DFT results

Formula	Symmetry	Theory	Remark	Result	experimental value
green phase BaHo₂CuO₅	-	RPBE	in its own antiferromagnetic order; 4f moments left out	total magnetic moment per atom 0.00 μ_B/atom	-
monoclinic EuPO$_4$	P2$_1$/c, No. 14	revPBE+D3	-	spin contribution to the Eu magnetic moment 6.07 μ_B	-
rock-salt LaSe	-	vdW-DF-cx	-	volume 27.5 Å3/atom	volume = 27.65 Å³/atom (diffraction)
almandine (Al$_2$Fe$_3$Si$_3$O$_{12}$)	-	r²SCANh	-	calculated band gap 2.61 eV	-
cubic Mn-Pd compound MnPd	Pm-3m, No. 221	DFT (PBE)	-	E$_{form}$ -0.29 eV atom⁻¹	-
omeiite (OsAs2)	Pnnm	r²SCAN, corrected for spin-orbit coupling	-	E$_{form}$ -0.27 eV atom⁻¹	-
LiAlSi2O6	C2/c	r²SCAN+rVV10	-	G$_{iso}$ 87.0 GPa; polycrystalline elastic modulus E 219 GPa; isotropic transverse contraction ratio 0.258; C11 235 GPa; C12 100 GPa; C13 108 GPa	shear modulus = 72 GPa (spodumene, single crystal, 298 K, isotropic aggregate value), Poisson's ratio = 0.26 (spodumene, isotropic Voigt-Reuss-Hill average from single-crystal elastic constants); LiAlSi2O6 (keatite type, P41212): Young's modulus = 118 GPa (ceramic)
orthorhombic FeSe$_2$	-	HSE06+D3	-	G$_{iso}$ 109 GPa; polycrystalline elastic modulus E 254 GPa; isotropic transverse contraction ratio 0.160; C11 272 GPa; C12 37.8 GPa; C13 77.3 GPa	-
β-RuP4	P-1	vdW-DF-cx	-	volume 15.5 Å3/atom	volume = 15.44 Å³/atom (diffraction)
C15 Rh$_2$Lu	Fd-3m, No. 227	revPBE+D3	-	total magnetic moment per atom 0.00 μ_B/atom	-
orthorhombic Ba$_2$YGaTe$_5$ (barium yttrium gallium telluride)	Cmc2$_1$, No. 36	r²SCANh	-	lattice constant a 4.483 Å; unit cell dimension b 20.408 Å; length of lattice vector c 14.264 Å	a = 4.441, b = 20.035, c = 14.053 Å (153 K, diffraction, on the paper's own axes)
orthorhombic NdScO$_3$ (neodymium scandium oxide)	Pnma, No. 62	B3LYP	4f levels left out	calculated smallest direct gap 6.37 eV	NdScO3 (Pnma): band gap = 5.52 eV (film, ellipsometry)
cubic Au	Fm-3m, No. 225	LAK	-	compressional wave velocity v$_p$ 2.59 km s⁻¹; transverse sound speed c$_T$ 0.838 km s⁻¹; θ$_D$ 105 K	longitudinal speed of sound = 3.24 km/s (approximate), transverse speed of sound = 1200 m/s (293 K, hard-drawn), Debye temperature = 165 K (low-temperature value)
hexagonal Laves phase Al$_2$Zr	-	optB88-vdW	-	lattice constant a 5.287 Å; length of lattice vector c 8.765 Å	a = 5.284, c = 8.75 Å (295 K, powder X-ray diffraction)
D03 Fe$_3$Si	-	DFT (PBE)	-	volume 11.0 Å3/atom	volume = 11.24 Å³/atom (diffraction)
orthorhombic MoI$_2$ (molybdenum iodide)	Cmce, No. 64	MACE-MPA-0 (a learned potential that was trained on PBE), at its own relaxed structure and not DFT's	-	volume 38.1 Å3/atom	volume = 34.64 Å³/atom (diffraction)